Simulation summary

[a hybrid's calculation of manganese's light (HSE06 ΔSCF on r²SCAN+U's structure, scaled to measurement)] CaB2O4-I: photon energy of Mn(II) emission = 2.341 eV
[a hybrid's calculation of manganese's light (HSE06 ΔSCF on r²SCAN+U's structure, scaled to measurement)] Na2MgGeO4 [Pc]: photon energy of Mn(II) emission = 2.357 eV
[a hybrid's calculation of manganese's light (HSE06 ΔSCF on r²SCAN+U's structure, scaled to measurement)] Mg2GeSe4 [Pnma]: photon energy of Mn(II) emission = 1.78 eV
[a hybrid's calculation of manganese's light (HSE06 ΔSCF on r²SCAN+U's structure, scaled to measurement)] Mg2GaPN4 [Pmn21]: photon energy of Mn(II) emission = 1.801 eV